DFT (PBEsol) run on TlSe-type thallium indium ditelluride finished: lowest optical-branch frequency at the BZ center (negative for an imaginary mode) = 23.58 cm-1, κl,avg (300 K) = 0.483 W/mK, lattice thermal conductivity κL along c at room temperature = 0.883 W/mK, mean phonon thermal conductivity κph at room temperature, excluding phonon-isotope scattering = 0.485 W/mK; vs measured: thermal conductivity 0.46 W/(m K) (303 K, lattice part)
r2SCAN meta-GGA run on monoclinic BaHfSb2O8 [C2/m] finished: calculated density = 5.559 g cm⁻³, average distance from each atom to its closest neighbor = 1.956 Å, unit-cell parameter a = 8.667 Å, cell length b = 5.943 Å, c-axis length = 7.986 Å, conventional-cell β = 93.41 deg
DFT (PBEsol) run on triclinic ZnCdSn2P3As [P1], +1% (001) biaxial strain finished: strain energy per atom = 1.328 meV/atom, mean in-plane stress σ∥ (positive = tensile) = 0.867 GPa
HSE06 hybrid DFT run on rutile germania, +3% shear deformation between [001] and [110] (remark: without LO-TO splitting) finished: maximum zone-center phonon frequency (no LO-TO splitting) = 867 cm-1; vs measured: unstrained GeO2 (rutile-type, P42/mnm): highest zone-centre phonon 873 cm⁻¹ (300 K, micro-Raman spectroscopy)
PET-MAD-S 1.6 (machine-learned potential) run on rhombohedral Sr2AuN [R-3m] finished: formation energy from the elements = -0.74 eV atom⁻¹
DFT-LDA run on orthorhombic NiCo [Fddd] finished: magnetic moment per atom = 1.11 μ_B/atom; vs measured: NiCo (Fm-3m): saturation moment per atom 1.2 μB (extrapolated to 0 K and infinite field, magnetic induction)
SevenNet-l3i5 (machine-learned potential) run on Nb2TaMo4 [R3m] finished: lowest optical-branch frequency at the BZ center (negative for an imaginary mode) = 101.6 cm-1
DFT-LDA run on triclinic AgC2Se2O6F6 [P-1] finished: DOS near EF (about ±0.4 eV) = 0.166 states/eV per atom
HSE06 hybrid DFT run on cubic Pd7Ni [Fm-3m] finished: DOS near EF (about ±0.2 eV) = 0.717 states/eV per atom, near-EF spin polarization = -78.95 %, largest local magnetic moment (spin contribution) = 1.355 Bohr magnetons
DFT (PBEsol) run on rhombohedral Rb3LuBr6 [R-3] finished: modulus of rigidity (Hill average) = 4.10 GPa, Young's modulus (Voigt–Reuss–Hill average) = 11.06 GPa, elastic tensor component C11 = 22.58 GPa, elastic tensor component C12 = 12.46 GPa, elastic tensor component C13 = 7.94 GPa
optB88-vdW run on tetragonal Ta2WZn [P4/mmm] finished: DOS near EF (about ±0.4 eV) = 0.499 states/eV per atom
r2SCAN+SOC run on cubic BeZnB [F-43m] finished: DOS near EF (about ±0.2 eV) = 0.256 states/eV per atom, average electron speed at the Fermi level = 10.40 10⁵ m/s, direction-averaged ωp = 8.738 eV, directionally averaged resistivity–mean free path product = 6.979 10⁻¹⁶ Ω m²
SevenNet-l3i5 (machine-learned potential) run on La2ZnGe [Fm-3m] finished: formation energy from the elements = -0.57 eV atom⁻¹
r2SCAN+rVV10 run on zincblende beryllium selenide [F-43m] finished: mean atomic volume = 17.1 A^3/atom
GW (G0W0@HSE06) run on chalcopyrite zinc tin arsenide [I-42d], +1% (001) biaxial strain finished: calculated min. direct gap = 0.653 eV; vs measured: unstrained ZnSnAs2 (I-42d): band gap 0.7 eV (polycrystal, thermal gap from Arrhenius slope of high-temperature conductivity)
rev-vdW-DF2 run on WC-type VN [P-6m2] finished: mean atomic volume = 8.5 A^3/atom; vs measured: VN (Fm-3m): volume 8.79 Å³/atom (diffraction)